In experiments on TaCl3 (Fd-3m), the volume is 41.17 Å³/atom (diffraction). r2SCAN meta-GGA gives tantalum(III) chloride [#12] a mean atomic volume of 24.4 Å³ per atom.
When LiCoO2 (R-3m) is measured, a = 2.816, c = 14.056 Å (alpha-NaFeO2 type). LAK gives layered lithium cobalt dioxide [#166] a cell parameter a of 2.842 Å and a c-axis length of 14.102 Å.
Measurements on AlAs (F-43m) find a volume of 22.67 Å³/atom (diffraction). vdW-DF2 predicts that zinc-blende aluminium arsenide has a mean atomic volume of 24.8 Å³ per atom.
Experimentally, ThOTe (P4/nmm) has an optical gap of 1.45 eV (at an unstated temperature, by optical absorption, on a single crystal). r2SCANh predicts that thorium oxide telluride [#129] (at the r2SCAN geometry) (remark: it relaxed far from the starting structure) has a computed energy gap of 1.59 eV.